First-principles data

At the PBEsol level, HfVO4 (space group P4/mmm) (pressurized to 9 GPa) shows a volume of 9.3 Å³ per atom. According to PBE+D3(BJ), Ga4As3P (space group P-43m) has a volume of 22.2 Å³ per atom. At the GFN1-xTB (tight binding) level, Co2PtNiSi4 (space group Pm) (remark: doubtful: it relaxed to a cell whose proportions differ from the given one's by over 8%) shows a volume of 13.6 Å³ per atom. At the r2SCAN+D3(BJ) level, In4GaAlP6 (space group Cm) shows a volume of 23.5 Å³ per atom. According to PET-OMat-S (machine-learned potential), Ni3Zn3Ge2 (space group Pm) ((001)-plane biaxial strain: +0.5%) has a volume of 13.1 Å³ per atom. According to LAK, NbZr3N4 (space group Cmmm) has a volume of 12.0 Å³ per atom. At the PBE level, rock-salt CaO (space group Fm-3m) (+3% biaxial strain in the (001) plane) shows a volume of 14.8 Å³ per atom. Experiment gives unstrained CaO (Fm-3m) a volume of 13.92 Å³/atom (300 K, diffraction). According to PBEsol, KLaSn2O6 (space group P4/mmm) (at 7.5 GPa) has a volume of 12.8 Å³ per atom. At the PBEsol level, HfSi2O6 (space group C222) ((100)-plane biaxial strain: -2.4%) shows a volume of 16.5 Å³ per atom. At the PET-OMat-S (machine-learned potential) level, Ti2V2Si3Ge (space group Pm) shows a volume of 14.4 Å³ per atom. At the vdW-DF2 level, Zr3GeO8 (space group C2/m) shows a volume of 12.9 Å³ per atom. In the lab, Zr3GeO8 (I-42m) shows a volume of 10.91 Å³/atom (diffraction). According to r2SCAN, Hf2MoN3 (space group P-3m1) ((0001)-plane biaxial strain: +2.4%) has a volume of 11.3 Å³ per atom.